- anatase-type tin(IV) oxide, -1.2% biaxial strain parallel to (001): r2SCAN (remark: without LO-TO splitting) highest zone-center phonon frequency 779 cm-1; vs lab value: unstrained SnO2 (rutile (cassiterite), P42/mnm): highest zone-centre phonon = 773 cm⁻¹ (Raman)